1. Si7C in I-42m: DFT-PBE net spin moment 0.0 μB per atom
2. Sr6Mn5Re6O32 in R-3: r2SCAN+U (remark: the magnetic order is undecided) maximum on-site magnetic moment 4.16 μ_B, magnetic polarization J 0.08 T, ferromagnetic stabilization energy relative to the lowest competing magnetic order -10 meV per magnetic atom
3. vacancy-ordered double perovskite Rb2SnCl6: HSEsol calculated minimum direct band gap 3.97 eV, calculated E_g^SOC 3.95 eV, crystallographic density D_x 3.23 g/cm^3, formation energy ΔE_cp relative to the most competing phases -132 meV atom⁻¹ [experimental value: optical gap 4.42 eV (powder, diffuse reflectance)]
4. NiS3 in Pnnm: r2SCAN+rVV10 maximum on-site magnetic moment 0.91 μ_B, magnetic polarization J 0.18 T, absolute DOS spin polarization at E_F 98 %, ferromagnetic stabilization energy relative to the lowest competing magnetic order 20.6 meV per magnetic atom
5. rock-salt SnS: DFT-HSE06 calculated electronic band gap 0.0 eV [experimental value: SnS (orthorhombic, distorted NaCl): band gap 1.09 eV (300 K, direct)]
6. Ba3Sr2Fe3O12 in R3m: r2SCAN+U crystallographic density D_x 5.86 g/cm^3, formation energy ΔE_cp relative to the most competing phases 91 meV atom⁻¹, total DOS at the Fermi energy 0.27 per eV per atom
7. Ag2Cd(CN)4 in P2/m: DFT-r2SCAN calculated minimum direct band gap 2.42 eV
8. LiBF4 in I41/a: DFT-r2SCAN formation energy -3.1 eV atom⁻¹ [experimental value: LiBF4 (P3121): formation enthalpy -1838.4 kJ/mol (298 K)]
9. monoclinic Cu2SiS3: DFT-r2SCAN crystallographic density D_x 3.99 g/cm^3, formation energy ΔE_cp relative to the most competing phases 6 meV atom⁻¹, E_coh per atom 4.10 eV atom⁻¹ [experimental value: density 3.63 g/cm³ (low-temperature)]
10. FeSeBr in Pmn21: r2SCAN+rVV10 crystallographic density D_x 4.45 g/cm^3, formation energy ΔE_cp relative to the most competing phases 73 meV atom⁻¹, E_coh per atom 3.48 eV atom⁻¹
11. K3Cr2VO6 in C2/m: DFT-r2SCAN (remark: the magnetic order is undecided) maximum on-site magnetic moment 2.44 μ_B, magnetic polarization J 0.32 T, ferromagnetic stabilization energy relative to the lowest competing magnetic order -18 meV per magnetic atom
12. BaGeF6 in R-3m: DFT-PBE net spin moment 0.0 μB per atom
13. RbKS in P-43m: DFT-r2SCAN net spin moment 0.0 μB per atom
14. RuIr2B2 in R3m, non-spin-polarized: DFT-r2SCAN V/N 11 Å3/atom
15. Sc3MgN in Pm-3m: DFT-PBE net spin moment 0.0 μB per atom
16. (N2S3)(AsF6)2 in P1: r2SCAN+D4 formation energy -1.6 eV atom⁻¹
17. Zn2VN3 in Cmc21: r2SCAN+rVV10 formation energy -0.6 eV atom⁻¹
18. Li2BeB2O5 in C2: DFT-HSE06 calculated minimum direct band gap 9.17 eV, crystallographic density D_x 2.94 g/cm^3
19. PdCd4 in Im-3m: DFT-r2SCAN net spin moment 0.0 μB per atom
20. CsCuTe in Cmcm: DFT-r2SCAN crystallographic density D_x 4.37 g/cm^3, formation energy ΔE_cp relative to the most competing phases 106 meV atom⁻¹, E_coh per atom 2.92 eV atom⁻¹
21. Cs2NiI2Br4 in I4/mmm: DFT-HSE06 calculated minimum direct band gap 1.48 eV
22. Ta4WRe5 in R-3m: DFT-PBE net spin moment 0.0 μB per atom
23. BaZnOS in Cmcm: DFT-r2SCAN crystallographic density D_x 5.32 g/cm^3, formation energy ΔE_cp relative to the most competing phases -24 meV atom⁻¹
24. ordered Rb0.4Li0.6I in C2/m: r2SCAN+rVV10 crystallographic density D_x 3.87 g/cm^3, formation energy ΔE_cp relative to the most competing phases 1 meV atom⁻¹, E_coh per atom 2.89 eV atom⁻¹
25. VP2O7 in P1: r2SCAN+U net spin moment 0.0 μB per atom
26. Hg2AsCl2 in C2/m: DFT-PBE formation energy -0.5 eV atom⁻¹
27. LuBiSe3 in C2/m: r2SCAN+rVV10 crystallographic density D_x 7.17 g/cm^3, E_coh per atom 4.23 eV atom⁻¹
28. Ga2Te3 in Cc: r2SCAN+D4 crystallographic density D_x 5.53 g/cm^3, formation energy ΔE_cp relative to the most competing phases -5 meV atom⁻¹ [experimental value: Ga2Te3 (cubic, F-43m): density 5.57 g/cm³ (298 K)]
29. KCuPdSe5 in P21/m: DFT-HSE06 calculated minimum direct band gap 1.88 eV
30. K2ThCl6 in P-3: DFT-r2SCAN electronic part of the relative permittivity at the r²SCAN level 2.78
31. BN in R3m: DFT-r2SCAN electronic part of the relative permittivity (ε_el) 4.46, min ω_opt(Γ) 293 cm-1, top of the phonon spectrum at Γ with the LO–TO correction applied 1300 cm-1 [experimental value: BN (phase not stated): electronic permittivity 4.5 (optical dielectric constant)]
32. TmNi3Be2 in P6/mmm: DFT-PBE crystallographic density D_x 8.26 g/cm^3, total DOS at the Fermi energy 0.45 per eV per atom